Calculated properties

Crystal	Space group	System	lab value	Functional	Remark	Result
YBiSbO<sub>4</sub>Br	I4/mmm, No. 139	ε<sub>biax</sub> = +0.75% in the (001) plane	-	PBEsol	-	lattice constant a 5.441 Å; lattice constant c 17.84 Å; density 7.087 g/cm³; mean distance to the nearest neighbour 2.327 Å; shortest distance from Y to its first shell of neighbours 2.362 Å; longest distance from Y to its first shell of neighbours 2.362 Å
Sn<sub>2</sub>CGe	Pmm2, No. 25	external pressure of 1.5 GPa	-	PBEsol	-	lattice constant a 3.229 Å; lattice constant b 4.293 Å; lattice constant c 5.987 Å; density 6.445 g/cm³; mean distance to the nearest neighbour 2.220 Å; shortest distance from C to its first shell of neighbours 1.971 Å
Cu4CoNiSn2	Amm2	-	-	PBE	-	lattice constant a 4.323 Å; lattice constant b 5.347 Å; lattice constant c 9.593 Å; density 9.123 g/cm³; mean distance to the nearest neighbour 2.579 Å; shortest distance from Cu to its first shell of neighbours 2.525 Å
CdHgTe2	P3m1	-2% uniaxial strain along [11-20]	-	r²SCAN	-	lattice constant a 4.650 Å; lattice constant c 7.635 Å; density 6.700 g/cm³; mean distance to the nearest neighbour 2.833 Å; shortest distance from Hg to its first shell of neighbours 2.837 Å; longest distance from Hg to its first shell of neighbours 2.848 Å
ZnSnAsSb	R3m	-1% uniaxial strain along [1-100]	-	PBEsol	-	lattice constant a 4.230 Å; lattice constant c 21.22 Å; density 5.729 g/cm³; mean distance to the nearest neighbour 2.576 Å; shortest distance from As to its first shell of neighbours 2.470 Å; longest distance from As to its first shell of neighbours 2.593 Å
ordered Sr<sub>0.5</sub>Ca<sub>0.5</sub>AlO<sub>3</sub>	P4/mmm, No. 123	external pressure of 6 GPa	-	PBE	-	lattice constant a 5.306 Å; lattice constant c 3.744 Å; density 4.374 g/cm³; mean distance to the nearest neighbour 2.028 Å; shortest distance from Ca to its first shell of neighbours 2.630 Å; longest distance from Ca to its first shell of neighbours 2.653 Å
ordered W<sub>0.5</sub>Mo<sub>0.5</sub>S<sub>1.5</sub>Se<sub>0.5</sub>	P3m1, No. 156	ε<sub>biax</sub> = +0.8% in the (0001) plane	-	PBE+D3(BJ)	-	lattice constant a 3.208 Å; lattice constant c 24.44 Å; density 6.935 g/cm³; mean distance to the nearest neighbour 2.431 Å; shortest distance from W to its first shell of neighbours 2.411 Å; longest distance from W to its first shell of neighbours 2.531 Å
Hf<sub>2</sub>NbO<sub>6</sub>	P-3m1, No. 164	[0001] axis strained uniaxially by -1.2%	-	PBE	-	lattice constant a 3.579 Å; lattice constant c 8.689 Å; density 9.403 g/cm³; mean distance to the nearest neighbour 2.177 Å; shortest distance from Hf to its first shell of neighbours 2.188 Å; longest distance from Hf to its first shell of neighbours 2.195 Å
NbVMoO8	Cm	+1% uniaxial strain along [001]	-	r²SCAN	-	lattice constant a 19.97 Å; lattice constant b 3.725 Å; lattice constant c 4.002 Å; density 4.104 g/cm³; mean distance to the nearest neighbour 1.777 Å; shortest distance from V to its first shell of neighbours 1.606 Å
Cu5Zn	P-3m1	+2.4% biaxial strain in the (11-20) plane	-	PBEsol	-	lattice constant a 2.586 Å; lattice constant c 12.74 Å; density 8.814 g/cm³; mean distance to the nearest neighbour 2.503 Å; shortest distance from Zn to its first shell of neighbours 2.503 Å; longest distance from Zn to its first shell of neighbours 2.659 Å
Fe2CoPd	P4/mmm	-	-	PBE	-	lattice constant a 2.740 Å; lattice constant c 6.759 Å; density 9.068 g/cm³; mean distance to the nearest neighbour 2.516 Å
ordered Sn<sub>0.5</sub>Ge<sub>0.5</sub>S<sub>0.5</sub>Se<sub>0.5</sub>	Pm, No. 6	ε<sub>biax</sub> = -2% in the (001) plane	-	rev-vdW-DF2	-	lattice constant a 8.660 Å; lattice constant b 3.864 Å; lattice constant c 11.23 Å; density 5.346 g/cm³; mean distance to the nearest neighbour 2.579 Å; shortest distance from Se to its first shell of neighbours 2.584 Å
Sn<sub>3</sub>PO<sub>4</sub>F<sub>3</sub>	R3, No. 146	ε<sub>biax</sub> = -0.5% in the (0001) plane	unstrained Sn3PO4F3 (R3): a = 11.854, c = 4.627 Å (single crystal, 295 K, single-crystal X-ray diffraction)	PBE	-	lattice constant a 12.26 Å; lattice constant c 4.733 Å; density 4.107 g/cm³; mean distance to the nearest neighbour 1.862 Å; shortest distance from F to its first shell of neighbours 2.116 Å; longest distance from F to its first shell of neighbours 2.321 Å
ordered Mg<sub>0.5</sub>Cd<sub>0.25</sub>Zn<sub>0.25</sub>O	P4mm, No. 99	-	-	PBEsol	-	lattice constant a 3.101 Å; lattice constant c 8.776 Å; density 5.715 g/cm³; mean distance to the nearest neighbour 2.095 Å
Ge3C	P63mc	-	-	PBE	-	lattice constant a 3.657 Å; lattice constant c 12.32 Å; density 5.353 g/cm³; mean distance to the nearest neighbour 2.145 Å; shortest distance from C to its first shell of neighbours 2.012 Å; longest distance from C to its first shell of neighbours 2.190 Å
ordered Hf<sub>0.25</sub>Ti<sub>0.75</sub>O<sub>2</sub>	Cm, No. 8	ε<sub>biax</sub> = -1.5% in the (001) plane	-	PBE	-	lattice constant a 12.46 Å; lattice constant b 3.801 Å; lattice constant c 8.897 Å; density 4.896 g/cm³; mean distance to the nearest neighbour 1.855 Å; shortest distance from Ti to its first shell of neighbours 1.748 Å
SrHgPBr	Pmm2, No. 25	[010] axis strained uniaxially by +1%	-	PBE+D3(BJ)	-	lattice constant a 4.524 Å; lattice constant b 5.976 Å; lattice constant c 4.369 Å; density 5.610 g/cm³; mean distance to the nearest neighbour 2.767 Å; shortest distance from Br to its first shell of neighbours 3.113 Å
BiSb<sub>3</sub>Te<sub>6</sub>	R3m, No. 160	[1-100] axis strained uniaxially by -2.4%	-	PBE+D3(BJ)	-	lattice constant a 4.231 Å; lattice constant c 60.47 Å; density 7.011 g/cm³; mean distance to the nearest neighbour 3.031 Å; shortest distance from Sb to its first shell of neighbours 2.989 Å; longest distance from Sb to its first shell of neighbours 3.151 Å
Hf3Ru2CoAs3	Amm2	+1.5% biaxial strain in the (001) plane	-	PBE	-	lattice constant a 3.972 Å; lattice constant b 11.54 Å; lattice constant c 6.343 Å; density 11.66 g/cm³; mean distance to the nearest neighbour 2.543 Å; shortest distance from Ru to its first shell of neighbours 2.507 Å
Hf<sub>2</sub>TiN<sub>3</sub>	P-3m1, No. 164	ε<sub>biax</sub> = -1.5% in the (0001) plane	-	PBEsol	-	lattice constant a 3.082 Å; lattice constant c 7.688 Å; density 11.73 g/cm³; mean distance to the nearest neighbour 2.179 Å; shortest distance from Hf to its first shell of neighbours 2.205 Å; longest distance from Hf to its first shell of neighbours 2.229 Å
Ag<sub>4</sub>Cu<sub>3</sub>Al	Pmm2, No. 25	ε<sub>biax</sub> = +3% in the (100) plane	-	r²SCAN	-	lattice constant a 2.769 Å; lattice constant b 9.117 Å; lattice constant c 4.861 Å; density 8.783 g/cm³; mean distance to the nearest neighbour 2.676 Å; shortest distance from Ag to its first shell of neighbours 2.711 Å
GaAlBN<sub>3</sub>	P3m1, No. 156	-	-	PBE	-	lattice constant a 2.993 Å; lattice constant c 14.67 Å; density 4.365 g/cm³; mean distance to the nearest neighbour 1.742 Å; shortest distance from N to its first shell of neighbours 1.515 Å; longest distance from N to its first shell of neighbours 1.961 Å
TiMoN<sub>2</sub>	P-6, No. 174	ε<sub>biax</sub> = -0.8% in the (0001) plane	-	r²SCAN	-	lattice constant a 5.037 Å; lattice constant c 5.689 Å; density 6.848 g/cm³; mean distance to the nearest neighbour 1.998 Å; shortest distance from Ti to its first shell of neighbours 1.939 Å; longest distance from Ti to its first shell of neighbours 2.121 Å
L10 AuCu	P4/mmm	-2% biaxial strain in the (001) plane	unstrained AuCu (P4/mmm): a = 2.8, c = 3.67 Å (diffraction)	PBE	doubtful: the k-mesh, or the interpolation on it, may be too coarse	lattice constant a 2.842 Å; lattice constant c 3.685 Å; longest distance from Cu to its first shell of neighbours 2.842 Å; strain normal to the (001) plane 3.346 %
MoWS4	P-6m2	+0.8% biaxial strain in the (0001) plane	-	rev-vdW-DF2	-	lattice constant a 3.194 Å; lattice constant c 12.32 Å; density 6.225 g/cm³; mean distance to the nearest neighbour 2.418 Å; shortest distance from W to its first shell of neighbours 2.421 Å; longest distance from W to its first shell of neighbours 2.421 Å
W<sub>2</sub>Al	P4<sub>2</sub>/mnm, No. 136	ε<sub>biax</sub> = +1% in the (110) plane	-	PBE	-	lattice constant a 9.616 Å; lattice constant c 5.064 Å; density 14.00 g/cm³; mean distance to the nearest neighbour 2.578 Å; shortest distance from W to its first shell of neighbours 2.516 Å; longest distance from W to its first shell of neighbours 3.200 Å
ordered NiSe<sub>0.5</sub>Te<sub>0.5</sub>	-	nanosheet	-	PBEsol	-	lattice constant a 3.737 Å; mean distance to the nearest neighbour 2.338 Å; height between the outermost atoms 3.429 Å; shortest distance from Se to its first shell of neighbours 2.291 Å; longest distance from Se to its first shell of neighbours 2.331 Å
PbSi4C4Sn	P3m1	+0.8% biaxial strain in the (0001) plane	-	rev-vdW-DF2	-	lattice constant a 3.225 Å; lattice constant c 16.82 Å; density 5.329 g/cm³; mean distance to the nearest neighbour 2.005 Å; shortest distance from Sn to its first shell of neighbours 2.090 Å; longest distance from Sn to its first shell of neighbours 2.217 Å
ordered Cd<sub>0.5</sub>Zn<sub>0.5</sub>O	P3m1, No. 156	-	-	PBE	-	lattice constant a 3.448 Å; lattice constant c 11.38 Å; density 5.947 g/cm³; mean distance to the nearest neighbour 2.070 Å
HfZr<sub>2</sub>O<sub>6</sub>	Immm, No. 71	external pressure of 4 GPa	-	PBEsol	-	lattice constant a 3.554 Å; lattice constant b 5.027 Å; lattice constant c 10.66 Å; density 7.966 g/cm³; mean distance to the nearest neighbour 2.169 Å; shortest distance from O to its first shell of neighbours 2.164 Å
hcp Al	P63/mmc	-0.8% biaxial strain in the (0001) plane	unstrained Al (Fm-3m): density = 2.7 g/cm³ (cast)	PBE	-	lattice constant a 2.834 Å; lattice constant c 4.711 Å; density 2.735 g/cm³; mean distance to the nearest neighbour 2.834 Å; shortest distance from Al to its first shell of neighbours 2.834 Å; longest distance from Al to its first shell of neighbours 2.868 Å
Co<sub>3</sub>Ir	Pmm2, No. 25	ε<sub>biax</sub> = +1% in the (001) plane	-	PBE	-	lattice constant a 2.636 Å; lattice constant b 4.165 Å; lattice constant c 4.398 Å; density 12.69 g/cm³; mean distance to the nearest neighbour 2.533 Å; shortest distance from Co to its first shell of neighbours 2.510 Å